First-principles data

InB2N2P in P3m1 / PBE / volume per atom 11.3 Å3/atom
pyrite FeS2 in Pa-3 / WC / volume per atom 12.8 Å3/atom; vs experiment: volume 13.24 Å³/atom (diffraction)
MoP in P-6m2 / LDA / volume per atom 14.0 Å3/atom; vs experiment: volume 14.35 Å³/atom (diffraction)
NbW in P4/nmm, superlattice with a 2 + 2 repeat / CHGNet 0.3.0 (machine-learned potential) / volume per atom 17.2 Å3/atom
TaWGe in P3m1 / vdW-DF-cx / volume per atom 17.2 Å3/atom
rock-salt MgS / PBEsol / volume per atom 17.4 Å3/atom; vs experiment: volume 17.61 Å³/atom (diffraction)
CaZn₂N₂ in P3̄m1 / PBE / volume per atom 12.7 Å3/atom
B1 LiBr / PBEsol / volume per atom 19.8 Å3/atom; vs experiment: volume 20.81 Å³/atom (diffraction)
AgAl₃ in I4/mmm / PBEsol / volume per atom 16.4 Å3/atom
cubic CdS in F4̄3m, (110)-plane biaxial strain: +0.75% / Stillinger-Weber (force field) / volume per atom 25.1 Å3/atom; vs experiment: unstrained CdS (F-43m): volume 24.81 Å³/atom (diffraction)
rock-salt ScSe / PBE / volume per atom 20.5 Å3/atom; vs experiment: volume 20.09 Å³/atom (diffraction)
cubic Li₃Sb, uniaxially strained by -1% along [111] / PET-MAD-S 1.6 (machine-learned potential) / volume per atom 17.3 Å3/atom; vs experiment: unstrained Li3Sb (Fm-3m): volume 17.75 Å³/atom (diffraction)